WC gives LiAg (P3m1) (+2% uniaxial strain along [11-20]) an atomic volume of 16.9 Å³ per atom. As measured, unstrained LiAg (Pm-3m) has a volume of 15.90 Å³/atom (diffraction).

PBE predicts that Ge2Ga2Te5 (Cm) has an atomic volume of 29.0 Å³ per atom.

PBE predicts that CdMn2ZnTe4 (Pm) has a ΔHf of -0.27 eV/atom.

SevenNet-l3i5 (machine-learned potential) gives AuInAs2 (P4/mmm) (remark: without LO-TO splitting) a highest optical phonon frequency at Γ of 160 cm^-1.

PBE0@PBE gives Ga5AlN6 (P3m1) (under uniaxial strain of +1% in the [11-20] direction, other dimensions fixed) a calculated minimum direct band gap of 4.048 eV.

PBEsol gives KVOSe (Pmm2) an a-axis lattice constant of 3.412 Å, a unit cell dimension b of 4.413 Å, a c-axis length of 5.904 Å, a calculated density of 3.456 g/cm³ and a ⟨dNN⟩ of 2.198 Å.

PBE predicts that ordered K0.5Na0.5I (R-3m) (biaxially strained by +3% in the (0001) plane, cell otherwise fixed) has a calculated minimum direct band gap of 3.638 eV.

vdW-DF-cx gives ordered Mg0.75Zn0.25O (P4/mmm) (-3.6% [001] uniaxial strain) an atomic volume of 9.5 Å³ per atom.

PBE+U gives Na2Co2Nb4O13 (C2/m) a calculated k-mesh bandgap (can be wider than the actual bandgap, values under 0.1 eV given as 0) of 1.87 eV.

PBE gives aluminum antimonide (Cmcm) an electronic density of states near the Fermi level (within about 0.2 eV) of 0.421 states/eV per atom.

CHGNet 0.3.0 (machine-learned potential) predicts that ScAl3C3 (P63/mmc) (-1% uniaxial strain along [0001]) has an E_strained − E_unstrained of 0.732 meV per atom and a σ (uniaxial, tension positive) of -1.960 GPa.

PBE gives ordered Sc0.5In0.5N (R-3m) (+3% [0001] uniaxial strain) a static relative permittivity of 57.6.

GFN1-xTB (tight binding) predicts that Al4P3Sb (R3m) (+1% uniaxial strain along [0001]) has an E_strained − E_unstrained of 0.805 meV per atom and a σ (uniaxial, tension positive) of 1.163 GPa.

PBE predicts that nickel monosilicide (Cmmm) (remark: doubtful: it includes the strain energy of another functional's geometry) has a ΔHf of -0.26 eV/atom. As measured, NiSi (Pnma) has a formation enthalpy of -86.3 kJ/mol.

PBE+D4 gives ordered Mg0.5Zn0.5O (P-4m2) an atomic volume of 12.2 Å³ per atom.

PBE predicts that Al3N2As (P3m1) has a Debye temperature derived from elastic moduli of 497.8 K.

PBEsol predicts that niobium phosphide (Fm-3m) has a calculated density of 6.505 g/cm³, a ⟨dNN⟩ of 2.510 Å, an a-axis lattice constant of 5.020 Å and a d_min(Nb–any atom) of 2.510 Å. Experiment gives NbP (I41md) a density of 6.504 g/cm³ (X-ray).

PBEsol gives NiZnTi2O6 (R3) (-1% [1-100] uniaxial strain) a highest spin moment of any atom of 1.492 Bohr magnetons, an E_strained − E_unstrained of 0.772 meV per atom and a σ (uniaxial, tension positive) of -2.288 GPa.

PBE+D3(BJ) gives Ag2Ga2Se3Te (P3m1) an atomic volume of 23.2 Å³ per atom.

PBE+D3 predicts that Te4Se5 (P1) (ordered, space group P1, 44% unlike pairs) (remark: doubtful: it includes the strain energy of another functional's geometry) has a ΔHf of 0.03 eV/atom.

PBEsol predicts that ScNiO3 (P4mm) (remark: doubtful) has an electronic density of states near the Fermi level (within about 0.2 eV) of 0.310 states/eV per atom.

HSE06@PBE predicts that an atomically thin sheet of tin selenide (keeping the GeSe lattice) has a calculated minimum direct band gap of 1.648 eV.

PBEsol gives Mg2CdZnS4 (Cm) a ΔHf of -1.06 eV/atom.

MACE-MPA-0 (machine-learned potential) gives ordered Ga0.5Al0.5Sb (Cm) a lowest zone-center optical phonon frequency (negative if imaginary) of 42.65 cm^-1.

r2SCAN+rVV10 predicts that ordered W0.25Mo0.75Te2 (Pmm2) ((010) plane strained biaxially by +0.8%) has a calculated minimum direct band gap of 0.940 eV.

LAK predicts that CrVO3 (R3c) (remark: doubtful: it includes the strain energy of another functional's geometry) has a ΔHf of -2.63 eV/atom.

PBE gives BaPbNb2O6 (P4mm) (remark: doubtful: it includes the strain energy of another functional's geometry) a ΔHf of -2.59 eV/atom.

PBE gives TiCoSi (Pnma) an electronic density of states near the Fermi level (within about 0.4 eV) of 0.758 states/eV per atom.

r2SCAN+D3(BJ) gives CuAu-ordered GaAs0.5P0.5 an atomic volume of 21.4 Å³ per atom.

PET-OMat-S (machine-learned potential) gives Ag2GaFeTe4 (I-4) a ΔHf of -0.11 eV/atom.

PBE0 predicts that BaSrZr2O6 (P4/mmm) has a calculated minimum direct band gap of 5.865 eV.

PET-MAD-S 1.6 (machine-learned potential) predicts that wurtzite GaAs (P63mc) has an atomic volume of 22.8 Å³ per atom. Measurements on GaAs (F-43m) find a volume of 22.59 Å³/atom (diffraction).